* 1T-HfS2, 2D slab, layer number N = 1: HSE06@PBE theoretical E_g 2.14 eV [expt.: HfS2 (P-3m1): band gap 2.06 eV (an indirect gap, at 20 K, by optical transmittance and thermoreflectance, on a single crystal)]
* Zn2SSe (P3m1), (11-20) surface, 5.8 Å film: HSE06@PBE theoretical E_g 3.61 eV
* ordered AlP0.5As0.5 (11-20) surface (P3m1), 5.9 Å thick: HSE06 theoretical E_g 1.78 eV
* AlBN2 (11-20) surface (R3m), 11.4 Å thick: r2SCAN (remark: doubtful: the cells may differ in a second way, such as a distortion that only some of them made, so their differences needn't come from the stated change) theoretical E_g 3.19 eV
* BN (P-6m2), 2D slab, 2 layers thick: PBE0@PBE theoretical E_g 6.40 eV [expt.: BN (P-6m2): optical gap 5.83 eV (film, 1 layer, UV-vis absorption)]
* diamond cubic Si (Fd-3m): PBE theoretical E_g 0.61 eV [expt.: band gap 1.1 eV (crystalline)]
* HfN2OSi (Cm): HSE06@PBE theoretical E_g 4.52 eV
* 2H-Si0.5Ge0.5: PBE theoretical E_g 0.37 eV [expt.: Si0.5Ge0.5 (alloy, amorphous): optical gap 1.43 eV (film, hydrogenated a-Si,Ge:H, about 50 at.% Ge, magnetron sputtered, Tauc plot)]
* thortveitite-type As2Mg2O7 (110) surface (C2/m), 10.3 Å thick: PBE theoretical E_g 3.14 eV
* O3PdSr2 (001) surface (Immm), 6.4 Å thick: HSE06@PBE theoretical E_g 2.04 eV
* Ta (Im-3m), (110) surface, 11.7 Å film: rSCAN theoretical E_g 0.00 eV [expt.: bulk Ta (Im-3m): band gap 0 eV (a metal, no gap)]
* ZrTiC2 (R-3m), (11-20) surface, 6.4 Å film: PBE theoretical E_g 0.00 eV
* N3NbTi2 (001) surface (I4/mmm), 6.4 Å thick: PBEsol theoretical E_g 0.00 eV
* chalcopyrite As2MgSn (110) surface, 8.7 Å thick: PBEsol+D3(BJ) theoretical E_g 0.86 eV
* B2 CsH (110) surface, 10.9 Å thick: r2SCAN theoretical E_g 2.60 eV [expt.: CsH (Fm-3m): band gap 4.4 eV (at zero pressure)]
* Hf2MoS5Se3W (Pm): r2SCAN theoretical E_g 0.00 eV
* ordered Ga0.5Al0.5As (100) surface (Pmn21), 12.2 Å thick: HSE06@PBE theoretical E_g 1.62 eV
* Hf2IN3Zn (P4/mmm): PW91 theoretical E_g 0.00 eV
* Na2CuInP2, (001) film, about 7 Å thick: LDA (remark: doubtful: the gap is so narrow that the bands may be crossed or inverted) theoretical E_g 0.06 eV
* ordered Ga0.2Al0.8As (Cm): PBEsol theoretical E_g 1.34 eV
* AsBr2ClSb2 (Pmn21): MS2 (remark: doubtful: the gap is so narrow that the bands may be crossed or inverted) theoretical E_g 0.14 eV
* CdPb3Se2Te2 (C2/m): HSE06@PBE theoretical E_g 0.85 eV
* Bi2STe2 (R-3m), 2D slab, 3 layers thick: HSE06@PBE theoretical E_g 0.69 eV [expt.: bulk Bi2STe2 (R-3m): band gap 0.22 eV (polycrystal, from the Seebeck coefficient against temperature)]
* HfSe4Sn (Pc): LAK (remark: doubtful: so small a gap may close between the k-points) theoretical E_g 0.03 eV
* Pt4SeS7 (P3m1), sheet, 2 layers: LDA theoretical E_g 0.58 eV
* AlAs2In3P2 (Pm): PBE0@PBE theoretical E_g 1.76 eV
* Ga2ScZr (110) surface (Pmmm), 7.2 Å thick: PBEsol theoretical E_g 0.00 eV
* C2SiTi (11-20) surface (R3m), 9.5 Å thick: PBEsol theoretical E_g 0.76 eV
* AuMg3, (0001)-oriented slab, roughly 8 Å in thickness, outermost Mg sites occupied by Al: LDA theoretical E_g 0.00 eV
* Al2O7Si2, (001)-oriented slab, with a thickness of about 9 Å, orientation given in the ordered crystal's own axes: PBEsol theoretical E_g 4.75 eV
* monoclinic HfO2 (P21/c): LDA theoretical E_g 3.82 eV [expt.: band gap 5.8 eV (monoclinic)]
* Ti2BC (P21/m): PBE theoretical E_g 0.00 eV